Crystal; Symmetry; Case; lab value; Functional; Remark; Result
GaS; R-3m; -1% uniaxial strain along [0001]; GaS (3-layer polytype, R-3m): band gap = 2.55 eV (film, room-temperature photoluminescence); rev-vdW-DF2; -; calculated direct band gap 1.304 eV
Ag2HgGeSe2Te2; #42; -; -; HISS; -; calculated direct band gap 0.540 eV
BeZn3Te4; #215; +1.5% biaxial strain in the (111) plane, other dimensions held; -; DFT (PBEsol); -; calculated direct band gap 1.553 eV
Ga2BiSbSe4Te2; #8; on the lattice of In2BiSbSe4Te2; -; evGW0@PBEsol; doubtful: the gap is so narrow that the bands may be crossed or inverted; calculated direct band gap 0.235 eV
AlHCl; #139; -; -; WC; -; calculated direct band gap 2.088 eV
YAgO2; P63/mmc; -; -; DFT (PBEsol); -; calculated direct band gap 2.855 eV
vacancy-ordered double perovskite Rb2PtI6; -; -; optical gap = 1.33 eV (powder); DFT (PBEsol); -; calculated direct band gap 0.254 eV
Zn4SSeTe2; #38; -; -; DFT (r2SCAN); -; calculated direct band gap 1.386 eV
Cd3ZnS4; #215; at 1.5 GPa; -; AM05; -; calculated direct band gap 1.300 eV
ZnS; #186; -0.5% uniaxial strain along [1-100]; unstrained ZnS (cubic, F-43m): band gap = 3.68 eV (298 K); DFT (PBEsol); -; calculated direct band gap 2.081 eV
YScO2H2; P-4m2; -; -; MS1; -; calculated direct band gap 3.861 eV
KRbLaBiSe4; #10; -; -; hybrid DFT (HSE06); -; calculated direct band gap 2.535 eV
rock-salt MgSe; -; -2% biaxial strain in the (001) plane; unstrained MgSe (zinc blende, F-43m): band gap = 4.05 eV (300 K); QSGW; -; calculated direct band gap 4.689 eV
MgTe; F-43m; +4.5% shear strain between [001] and [110]; unstrained MgTe (F-43m): band gap = 3.6 eV; PBEsol+SOC; -; calculated direct band gap 1.915 eV
Hg2Mg2S3Se; #25; -; -; HISS+SOC; -; "calculated direct band gap 2.181 eV; directional harmonic mean hole mass ⟨1/mh*⟩⁻¹ 0.463 m0"
Sc3InN4; #47; -2.4% biaxial strain in the (010) plane; -; hybrid DFT (HSE06); -; calculated direct band gap 1.836 eV
MgZnSn2As4; #82; +2% biaxial strain in the (100) plane, other dimensions held; -; mTASK; -; calculated direct band gap 1.032 eV
Mg2SiO4; #164; +2.4% uniaxial strain along [1-100], other dimensions held; unstrained Mg2SiO4 (forsterite, Pnma): band gap = 7.8 eV; HSE12; -; calculated direct band gap 7.026 eV
Ar; #223; at 6 GPa; Ar (fcc, Fm-3m) at ambient pressure: band gap = 14.2 eV; vdW-DF2; -; calculated direct band gap 8.600 eV
chalcostibite CuSbS2; Pnma; +3% uniaxial strain along [100]; unstrained CuSbS2 (Pnma): smallest direct gap = 1.6 eV (300 K, optical absorption); optB86b-vdW+U; -; calculated direct band gap 1.017 eV
Ag2GeTe2Se; #36; -; -; GW (G0W0 from r2SCAN); -; calculated direct band gap 0.612 eV
wurtzite BeS; -; at 1.5 GPa; -; hybrid DFT (HSE06); -; calculated direct band gap 6.279 eV
Li2AgAsS4; I-42m; -; -; HLE17; -; calculated direct band gap 2.200 eV
Ca2LaTaO6; C2/m; -; -; DD-r2SCANH+SOC; -; calculated direct band gap 6.156 eV